First-principles data

Formula  Space group  Method  Remark  Result  experiment
α-ZnP2  P43212  r²SCAN  -  r2SCAN-BTE κl ∥ a at 300 K 20.57 W m⁻¹ K⁻¹; b-axis κl at T = 300 K obtained by solving the BTE with the r²SCAN functional 20.57 W m⁻¹ K⁻¹; c-axis lattice thermal conductivity at 300 K from the Boltzmann transport equation with r2SCAN 17.82 W m⁻¹ K⁻¹; MFP below which phonons contribute 50% of κ_lat at 300 K (r²SCAN, BTE) 408.5 nm; average lattice thermal conductivity κL at 300 K without isotope scattering (Boltzmann transport equation, r2SCAN) 20.24 W m⁻¹ K⁻¹; proportion of heat-carrying phonon scattering due to four-phonon interactions in an r2SCAN BTE calculation at 300 K 5.5 %  thermal conductivity 14 W/(m K) (single crystal, 300 K)
BeSiAsP  Cc  r²SCAN  -  r2SCAN-BTE κl ∥ a at 300 K 74.57 W m⁻¹ K⁻¹; b-axis κl at T = 300 K obtained by solving the BTE with the r²SCAN functional 74.67 W m⁻¹ K⁻¹; c-axis lattice thermal conductivity at 300 K from the Boltzmann transport equation with r2SCAN 79.79 W m⁻¹ K⁻¹; MFP below which phonons contribute 50% of κ_lat at 300 K (r²SCAN, BTE) 557.7 nm; average lattice thermal conductivity κL at 300 K without isotope scattering (Boltzmann transport equation, r2SCAN) 76.57 W m⁻¹ K⁻¹; four-phonon contribution to the total scattering rate of heat-carrying phonons at 300 K (r2SCAN) 5.32 %  -
PtZnMgO₄  Imma  r²SCAN  -  r2SCAN-BTE κl ∥ a at 300 K 26.79 W m⁻¹ K⁻¹; b-axis κl at T = 300 K obtained by solving the BTE with the r²SCAN functional 49.27 W m⁻¹ K⁻¹; c-axis lattice thermal conductivity at 300 K from the Boltzmann transport equation with r2SCAN 28.76 W m⁻¹ K⁻¹; MFP below which phonons contribute 50% of κ_lat at 300 K (r²SCAN, BTE) 198.6 nm; average lattice thermal conductivity κL at 300 K without isotope scattering (Boltzmann transport equation, r2SCAN) 35.74 W m⁻¹ K⁻¹; proportion of heat-carrying phonon scattering due to four-phonon interactions in an r2SCAN BTE calculation at 300 K 5.8 %  -
Cd₃HgTe₄  P4̄3m  r²SCAN+rVV10  -  r2SCAN-BTE κl ∥ a at 300 K 1.24 W m⁻¹ K⁻¹; b-axis κl at T = 300 K obtained by solving the BTE with the r²SCAN functional 1.24 W m⁻¹ K⁻¹; c-axis lattice thermal conductivity at 300 K from the Boltzmann transport equation with r2SCAN 1.24 W m⁻¹ K⁻¹; MFP below which phonons contribute 50% of κ_lat at 300 K (r²SCAN, BTE) 14.3 nm; average lattice thermal conductivity κL at 300 K without isotope scattering (Boltzmann transport equation, r2SCAN) 1.25 W m⁻¹ K⁻¹; proportion of heat-carrying phonon scattering due to four-phonon interactions in an r2SCAN BTE calculation at 300 K 37.4 %  -
In₅P₃S₃  Pmm2  r²SCAN+rVV10  -  r2SCAN-BTE κl ∥ a at 300 K 8.42 W m⁻¹ K⁻¹; b-axis κl at T = 300 K obtained by solving the BTE with the r²SCAN functional 3.52 W m⁻¹ K⁻¹; c-axis lattice thermal conductivity at 300 K from the Boltzmann transport equation with r2SCAN 4.90 W m⁻¹ K⁻¹; MFP below which phonons contribute 50% of κ_lat at 300 K (r²SCAN, BTE) 50.2 nm; average lattice thermal conductivity κL at 300 K without isotope scattering (Boltzmann transport equation, r2SCAN) 5.64 W m⁻¹ K⁻¹; proportion of heat-carrying phonon scattering due to four-phonon interactions in an r2SCAN BTE calculation at 300 K 32.0 %  -
CaB2C2  I4/mcm  r²SCAN  -  r2SCAN-BTE κl ∥ a at 300 K 44.92 W m⁻¹ K⁻¹; b-axis κl at T = 300 K obtained by solving the BTE with the r²SCAN functional 44.92 W m⁻¹ K⁻¹; c-axis lattice thermal conductivity at 300 K from the Boltzmann transport equation with r2SCAN 14.39 W m⁻¹ K⁻¹; MFP below which phonons contribute 50% of κ_lat at 300 K (r²SCAN, BTE) 26.5 nm; average lattice thermal conductivity κL at 300 K without isotope scattering (Boltzmann transport equation, r2SCAN) 38.82 W m⁻¹ K⁻¹; proportion of heat-carrying phonon scattering due to four-phonon interactions in an r2SCAN BTE calculation at 300 K 7.7 %  -
trirutile MgBi₂O₆  -  r²SCAN  -  r2SCAN-BTE κl ∥ a at 300 K 13.26 W m⁻¹ K⁻¹; b-axis κl at T = 300 K obtained by solving the BTE with the r²SCAN functional 13.26 W m⁻¹ K⁻¹; c-axis lattice thermal conductivity at 300 K from the Boltzmann transport equation with r2SCAN 13.79 W m⁻¹ K⁻¹; MFP below which phonons contribute 50% of κ_lat at 300 K (r²SCAN, BTE) 73.9 nm; average lattice thermal conductivity κL at 300 K without isotope scattering (Boltzmann transport equation, r2SCAN) 13.48 W m⁻¹ K⁻¹; proportion of heat-carrying phonon scattering due to four-phonon interactions in an r2SCAN BTE calculation at 300 K 4.9 %  -
delafossite ScAgO₂  -  r²SCAN  -  r2SCAN-BTE κl ∥ a at 300 K 21.08 W m⁻¹ K⁻¹; b-axis κl at T = 300 K obtained by solving the BTE with the r²SCAN functional 21.08 W m⁻¹ K⁻¹; c-axis lattice thermal conductivity at 300 K from the Boltzmann transport equation with r2SCAN 27.54 W m⁻¹ K⁻¹; MFP below which phonons contribute 50% of κ_lat at 300 K (r²SCAN, BTE) 44.2 nm; average lattice thermal conductivity κL at 300 K without isotope scattering (Boltzmann transport equation, r2SCAN) 23.36 W m⁻¹ K⁻¹; proportion of heat-carrying phonon scattering due to four-phonon interactions in an r2SCAN BTE calculation at 300 K 16.7 %  -
CrScMgS₄  Imma  r²SCAN  without scattering by spins  r2SCAN-BTE κl ∥ a at 300 K 13.96 W m⁻¹ K⁻¹; b-axis κl at T = 300 K obtained by solving the BTE with the r²SCAN functional 13.21 W m⁻¹ K⁻¹; c-axis lattice thermal conductivity at 300 K from the Boltzmann transport equation with r2SCAN 13.09 W m⁻¹ K⁻¹; average lattice thermal conductivity κL at 300 K without isotope scattering (Boltzmann transport equation, r2SCAN) 13.53 W m⁻¹ K⁻¹; r2SCAN-BTE phonon thermal conductivity at 300 K, maximised over all directions 13.96 W m⁻¹ K⁻¹  -
CdAl4Sb4S  R3m  r²SCAN  -  r2SCAN-BTE κl ∥ a at 300 K 15.04 W m⁻¹ K⁻¹; b-axis κl at T = 300 K obtained by solving the BTE with the r²SCAN functional 15.04 W m⁻¹ K⁻¹; c-axis lattice thermal conductivity at 300 K from the Boltzmann transport equation with r2SCAN 7.91 W m⁻¹ K⁻¹; MFP below which phonons contribute 50% of κ_lat at 300 K (r²SCAN, BTE) 95.2 nm; average lattice thermal conductivity κL at 300 K without isotope scattering (Boltzmann transport equation, r2SCAN) 12.96 W m⁻¹ K⁻¹; proportion of heat-carrying phonon scattering due to four-phonon interactions in an r2SCAN BTE calculation at 300 K 19.1 %  -
V₃LaO₉  P2₁/m  r²SCAN  -  r2SCAN-BTE κl ∥ a at 300 K 1.65 W m⁻¹ K⁻¹; b-axis κl at T = 300 K obtained by solving the BTE with the r²SCAN functional 2.78 W m⁻¹ K⁻¹; c-axis lattice thermal conductivity at 300 K from the Boltzmann transport equation with r2SCAN 1.96 W m⁻¹ K⁻¹; MFP below which phonons contribute 50% of κ_lat at 300 K (r²SCAN, BTE) 9.2 nm; average lattice thermal conductivity κL at 300 K without isotope scattering (Boltzmann transport equation, r2SCAN) 2.10 W m⁻¹ K⁻¹; proportion of heat-carrying phonon scattering due to four-phonon interactions in an r2SCAN BTE calculation at 300 K 13.0 %  -
Cr₃ScMg₂S₈  R3̄m  r²SCAN  without scattering by spins  r2SCAN-BTE κl ∥ a at 300 K 15.15 W m⁻¹ K⁻¹; b-axis κl at T = 300 K obtained by solving the BTE with the r²SCAN functional 15.15 W m⁻¹ K⁻¹; c-axis lattice thermal conductivity at 300 K from the Boltzmann transport equation with r2SCAN 15.39 W m⁻¹ K⁻¹; average lattice thermal conductivity κL at 300 K without isotope scattering (Boltzmann transport equation, r2SCAN) 15.41 W m⁻¹ K⁻¹; r2SCAN-BTE phonon thermal conductivity at 300 K, maximised over all directions 15.39 W m⁻¹ K⁻¹  -
chalcopyrite CdSiAs2  I-42d  r²SCAN+rVV10  -  r2SCAN-BTE κl ∥ a at 300 K 7.68 W m⁻¹ K⁻¹; b-axis κl at T = 300 K obtained by solving the BTE with the r²SCAN functional 7.68 W m⁻¹ K⁻¹; c-axis lattice thermal conductivity at 300 K from the Boltzmann transport equation with r2SCAN 6.83 W m⁻¹ K⁻¹; MFP below which phonons contribute 50% of κ_lat at 300 K (r²SCAN, BTE) 198.1 nm; average lattice thermal conductivity κL at 300 K without isotope scattering (Boltzmann transport equation, r2SCAN) 7.50 W m⁻¹ K⁻¹; proportion of heat-carrying phonon scattering due to four-phonon interactions in an r2SCAN BTE calculation at 300 K 15.7 %  -
orthorhombic GaLiSe₂  -  r²SCAN+rVV10  -  r2SCAN-BTE κl ∥ a at 300 K 7.25 W m⁻¹ K⁻¹; b-axis κl at T = 300 K obtained by solving the BTE with the r²SCAN functional 6.88 W m⁻¹ K⁻¹; c-axis lattice thermal conductivity at 300 K from the Boltzmann transport equation with r2SCAN 8.22 W m⁻¹ K⁻¹; MFP below which phonons contribute 50% of κ_lat at 300 K (r²SCAN, BTE) 123.2 nm; average lattice thermal conductivity κL at 300 K without isotope scattering (Boltzmann transport equation, r2SCAN) 7.70 W m⁻¹ K⁻¹; proportion of heat-carrying phonon scattering due to four-phonon interactions in an r2SCAN BTE calculation at 300 K 13.8 %  -
Bi₂SrO₆  P3̄1m  r²SCAN  -  r2SCAN-BTE κl ∥ a at 300 K 6.83 W m⁻¹ K⁻¹; b-axis κl at T = 300 K obtained by solving the BTE with the r²SCAN functional 6.83 W m⁻¹ K⁻¹; c-axis lattice thermal conductivity at 300 K from the Boltzmann transport equation with r2SCAN 3.61 W m⁻¹ K⁻¹; MFP below which phonons contribute 50% of κ_lat at 300 K (r²SCAN, BTE) 37.7 nm; average lattice thermal conductivity κL at 300 K without isotope scattering (Boltzmann transport equation, r2SCAN) 5.76 W m⁻¹ K⁻¹; proportion of heat-carrying phonon scattering due to four-phonon interactions in an r2SCAN BTE calculation at 300 K 5.0 %  -
Sn2SiSe6  C2/c  r²SCAN+rVV10  -  r2SCAN-BTE κl ∥ a at 300 K 0.63 W m⁻¹ K⁻¹; b-axis κl at T = 300 K obtained by solving the BTE with the r²SCAN functional 0.38 W m⁻¹ K⁻¹; c-axis lattice thermal conductivity at 300 K from the Boltzmann transport equation with r2SCAN 0.38 W m⁻¹ K⁻¹; MFP below which phonons contribute 50% of κ_lat at 300 K (r²SCAN, BTE) 6.2 nm; average lattice thermal conductivity κL at 300 K without isotope scattering (Boltzmann transport equation, r2SCAN) 0.47 W m⁻¹ K⁻¹; proportion of heat-carrying phonon scattering due to four-phonon interactions in an r2SCAN BTE calculation at 300 K 33.7 %  -
AlZn₂AgS₄  I4̄2m  r²SCAN  -  r2SCAN-BTE κl ∥ a at 300 K 4.69 W m⁻¹ K⁻¹; b-axis κl at T = 300 K obtained by solving the BTE with the r²SCAN functional 4.69 W m⁻¹ K⁻¹; c-axis lattice thermal conductivity at 300 K from the Boltzmann transport equation with r2SCAN 3.49 W m⁻¹ K⁻¹; MFP below which phonons contribute 50% of κ_lat at 300 K (r²SCAN, BTE) 103.2 nm; average lattice thermal conductivity κL at 300 K without isotope scattering (Boltzmann transport equation, r2SCAN) 4.37 W m⁻¹ K⁻¹; proportion of heat-carrying phonon scattering due to four-phonon interactions in an r2SCAN BTE calculation at 300 K 23.4 %  -
CrAlMgS₄  Imma  r²SCAN+rVV10  without scattering by spins  r2SCAN-BTE κl ∥ a at 300 K 13.93 W m⁻¹ K⁻¹; b-axis κl at T = 300 K obtained by solving the BTE with the r²SCAN functional 16.75 W m⁻¹ K⁻¹; c-axis lattice thermal conductivity at 300 K from the Boltzmann transport equation with r2SCAN 15.00 W m⁻¹ K⁻¹; average lattice thermal conductivity κL at 300 K without isotope scattering (Boltzmann transport equation, r2SCAN) 15.41 W m⁻¹ K⁻¹; r2SCAN-BTE phonon thermal conductivity at 300 K, maximised over all directions 16.75 W m⁻¹ K⁻¹  -
TaCuS₃  Pnma  r²SCAN+rVV10  -  r2SCAN-BTE κl ∥ a at 300 K 4.36 W m⁻¹ K⁻¹; b-axis κl at T = 300 K obtained by solving the BTE with the r²SCAN functional 16.90 W m⁻¹ K⁻¹; c-axis lattice thermal conductivity at 300 K from the Boltzmann transport equation with r2SCAN 4.57 W m⁻¹ K⁻¹; MFP below which phonons contribute 50% of κ_lat at 300 K (r²SCAN, BTE) 115.5 nm; average lattice thermal conductivity κL at 300 K without isotope scattering (Boltzmann transport equation, r2SCAN) 8.64 W m⁻¹ K⁻¹; proportion of heat-carrying phonon scattering due to four-phonon interactions in an r2SCAN BTE calculation at 300 K 5.0 %  -
Mg₂Rb₂S₃  C2/m  r²SCAN  -  r2SCAN-BTE κl ∥ a at 300 K 1.42 W m⁻¹ K⁻¹; b-axis κl at T = 300 K obtained by solving the BTE with the r²SCAN functional 2.25 W m⁻¹ K⁻¹; c-axis lattice thermal conductivity at 300 K from the Boltzmann transport equation with r2SCAN 0.92 W m⁻¹ K⁻¹; MFP below which phonons contribute 50% of κ_lat at 300 K (r²SCAN, BTE) 4.3 nm; average lattice thermal conductivity κL at 300 K without isotope scattering (Boltzmann transport equation, r2SCAN) 1.49 W m⁻¹ K⁻¹; proportion of heat-carrying phonon scattering due to four-phonon interactions in an r2SCAN BTE calculation at 300 K 21.8 %  -
Zn₃MgSe₄  I4̄2m  r²SCAN  -  r2SCAN-BTE κl ∥ a at 300 K 12.94 W m⁻¹ K⁻¹; b-axis κl at T = 300 K obtained by solving the BTE with the r²SCAN functional 12.94 W m⁻¹ K⁻¹; c-axis lattice thermal conductivity at 300 K from the Boltzmann transport equation with r2SCAN 12.88 W m⁻¹ K⁻¹; MFP below which phonons contribute 50% of κ_lat at 300 K (r²SCAN, BTE) 161.1 nm; average lattice thermal conductivity κL at 300 K without isotope scattering (Boltzmann transport equation, r2SCAN) 13.47 W m⁻¹ K⁻¹; proportion of heat-carrying phonon scattering due to four-phonon interactions in an r2SCAN BTE calculation at 300 K 14.6 %  -
ZnAl2GeN4  I-42m  r²SCAN  -  r2SCAN-BTE κl ∥ a at 300 K 81.85 W m⁻¹ K⁻¹; b-axis κl at T = 300 K obtained by solving the BTE with the r²SCAN functional 81.85 W m⁻¹ K⁻¹; c-axis lattice thermal conductivity at 300 K from the Boltzmann transport equation with r2SCAN 73.60 W m⁻¹ K⁻¹; MFP below which phonons contribute 50% of κ_lat at 300 K (r²SCAN, BTE) 332.6 nm; average lattice thermal conductivity κL at 300 K without isotope scattering (Boltzmann transport equation, r2SCAN) 86.66 W m⁻¹ K⁻¹; proportion of heat-carrying phonon scattering due to four-phonon interactions in an r2SCAN BTE calculation at 300 K 2.6 %  -
TiZr₃O₈  P4̄3m  r²SCAN  -  r2SCAN-BTE κl ∥ a at 300 K 4.95 W m⁻¹ K⁻¹; b-axis κl at T = 300 K obtained by solving the BTE with the r²SCAN functional 4.95 W m⁻¹ K⁻¹; c-axis lattice thermal conductivity at 300 K from the Boltzmann transport equation with r2SCAN 4.95 W m⁻¹ K⁻¹; MFP below which phonons contribute 50% of κ_lat at 300 K (r²SCAN, BTE) 11.1 nm; average lattice thermal conductivity κL at 300 K without isotope scattering (Boltzmann transport equation, r2SCAN) 4.97 W m⁻¹ K⁻¹; proportion of heat-carrying phonon scattering due to four-phonon interactions in an r2SCAN BTE calculation at 300 K 9.0 %  -
Al₄SbAs₃  P4̄3m  r²SCAN+rVV10  -  r2SCAN-BTE κl ∥ a at 300 K 52.79 W m⁻¹ K⁻¹; b-axis κl at T = 300 K obtained by solving the BTE with the r²SCAN functional 52.79 W m⁻¹ K⁻¹; c-axis lattice thermal conductivity at 300 K from the Boltzmann transport equation with r2SCAN 52.79 W m⁻¹ K⁻¹; MFP below which phonons contribute 50% of κ_lat at 300 K (r²SCAN, BTE) 375.9 nm; average lattice thermal conductivity κL at 300 K without isotope scattering (Boltzmann transport equation, r2SCAN) 53.67 W m⁻¹ K⁻¹; proportion of heat-carrying phonon scattering due to four-phonon interactions in an r2SCAN BTE calculation at 300 K 16.4 %  -
Rb2SnTe5  I4/mcm  r²SCAN+rVV10  -  r2SCAN-BTE κl ∥ a at 300 K 0.52 W m⁻¹ K⁻¹; b-axis κl at T = 300 K obtained by solving the BTE with the r²SCAN functional 0.52 W m⁻¹ K⁻¹; c-axis lattice thermal conductivity at 300 K from the Boltzmann transport equation with r2SCAN 0.96 W m⁻¹ K⁻¹; MFP below which phonons contribute 50% of κ_lat at 300 K (r²SCAN, BTE) 13.2 nm; average lattice thermal conductivity κL at 300 K without isotope scattering (Boltzmann transport equation, r2SCAN) 0.67 W m⁻¹ K⁻¹; proportion of heat-carrying phonon scattering due to four-phonon interactions in an r2SCAN BTE calculation at 300 K 11.0 %  -
In2GeS  I-42d  r²SCAN+rVV10  -  r2SCAN-BTE κl ∥ a at 300 K 8.62 W m⁻¹ K⁻¹; b-axis κl at T = 300 K obtained by solving the BTE with the r²SCAN functional 8.62 W m⁻¹ K⁻¹; c-axis lattice thermal conductivity at 300 K from the Boltzmann transport equation with r2SCAN 7.99 W m⁻¹ K⁻¹; MFP below which phonons contribute 50% of κ_lat at 300 K (r²SCAN, BTE) 117.1 nm; average lattice thermal conductivity κL at 300 K without isotope scattering (Boltzmann transport equation, r2SCAN) 8.52 W m⁻¹ K⁻¹; proportion of heat-carrying phonon scattering due to four-phonon interactions in an r2SCAN BTE calculation at 300 K 23.0 %  -
CaAg2SnS4  P-42m  r²SCAN  -  r2SCAN-BTE κl ∥ a at 300 K 0.78 W m⁻¹ K⁻¹; b-axis κl at T = 300 K obtained by solving the BTE with the r²SCAN functional 0.78 W m⁻¹ K⁻¹; c-axis lattice thermal conductivity at 300 K from the Boltzmann transport equation with r2SCAN 0.57 W m⁻¹ K⁻¹; MFP below which phonons contribute 50% of κ_lat at 300 K (r²SCAN, BTE) 4.0 nm; average lattice thermal conductivity κL at 300 K without isotope scattering (Boltzmann transport equation, r2SCAN) 0.71 W m⁻¹ K⁻¹; proportion of heat-carrying phonon scattering due to four-phonon interactions in an r2SCAN BTE calculation at 300 K 37.1 %  -
Ta₄CaO₁₀  P1  r²SCAN  -  r2SCAN-BTE κl ∥ a at 300 K 4.78 W m⁻¹ K⁻¹; b-axis κl at T = 300 K obtained by solving the BTE with the r²SCAN functional 4.61 W m⁻¹ K⁻¹; c-axis lattice thermal conductivity at 300 K from the Boltzmann transport equation with r2SCAN 4.41 W m⁻¹ K⁻¹; MFP below which phonons contribute 50% of κ_lat at 300 K (r²SCAN, BTE) 40.6 nm; average lattice thermal conductivity κL at 300 K without isotope scattering (Boltzmann transport equation, r2SCAN) 4.48 W m⁻¹ K⁻¹; proportion of heat-carrying phonon scattering due to four-phonon interactions in an r2SCAN BTE calculation at 300 K 7.7 %  -
Cu2CdSiTe2Se2  Fmm2  r²SCAN+rVV10  -  r2SCAN-BTE κl ∥ a at 300 K 3.44 W m⁻¹ K⁻¹; b-axis κl at T = 300 K obtained by solving the BTE with the r²SCAN functional 3.35 W m⁻¹ K⁻¹; c-axis lattice thermal conductivity at 300 K from the Boltzmann transport equation with r2SCAN 2.79 W m⁻¹ K⁻¹; MFP below which phonons contribute 50% of κ_lat at 300 K (r²SCAN, BTE) 98.9 nm; average lattice thermal conductivity κL at 300 K without isotope scattering (Boltzmann transport equation, r2SCAN) 3.22 W m⁻¹ K⁻¹; proportion of heat-carrying phonon scattering due to four-phonon interactions in an r2SCAN BTE calculation at 300 K 17.1 %  -
Zn₂TeS  R3m  r²SCAN+rVV10  -  r2SCAN-BTE κl ∥ a at 300 K 10.72 W m⁻¹ K⁻¹; b-axis κl at T = 300 K obtained by solving the BTE with the r²SCAN functional 10.72 W m⁻¹ K⁻¹; c-axis lattice thermal conductivity at 300 K from the Boltzmann transport equation with r2SCAN 9.47 W m⁻¹ K⁻¹; MFP below which phonons contribute 50% of κ_lat at 300 K (r²SCAN, BTE) 98.7 nm; average lattice thermal conductivity κL at 300 K without isotope scattering (Boltzmann transport equation, r2SCAN) 10.74 W m⁻¹ K⁻¹; proportion of heat-carrying phonon scattering due to four-phonon interactions in an r2SCAN BTE calculation at 300 K 16.4 %  -
BaLaCuSe3  Pnma  r²SCAN  -  r2SCAN-BTE κl ∥ a at 300 K 1.04 W m⁻¹ K⁻¹; b-axis κl at T = 300 K obtained by solving the BTE with the r²SCAN functional 1.78 W m⁻¹ K⁻¹; c-axis lattice thermal conductivity at 300 K from the Boltzmann transport equation with r2SCAN 0.86 W m⁻¹ K⁻¹; MFP below which phonons contribute 50% of κ_lat at 300 K (r²SCAN, BTE) 17.5 nm; average lattice thermal conductivity κL at 300 K without isotope scattering (Boltzmann transport equation, r2SCAN) 1.23 W m⁻¹ K⁻¹; proportion of heat-carrying phonon scattering due to four-phonon interactions in an r2SCAN BTE calculation at 300 K 8.8 %  -
GaZn₃AgS₅  P1  r²SCAN  -  r2SCAN-BTE κl ∥ a at 300 K 5.57 W m⁻¹ K⁻¹; b-axis κl at T = 300 K obtained by solving the BTE with the r²SCAN functional 4.05 W m⁻¹ K⁻¹; c-axis lattice thermal conductivity at 300 K from the Boltzmann transport equation with r2SCAN 4.37 W m⁻¹ K⁻¹; MFP below which phonons contribute 50% of κ_lat at 300 K (r²SCAN, BTE) 214.8 nm; average lattice thermal conductivity κL at 300 K without isotope scattering (Boltzmann transport equation, r2SCAN) 4.72 W m⁻¹ K⁻¹; proportion of heat-carrying phonon scattering due to four-phonon interactions in an r2SCAN BTE calculation at 300 K 15.9 %  -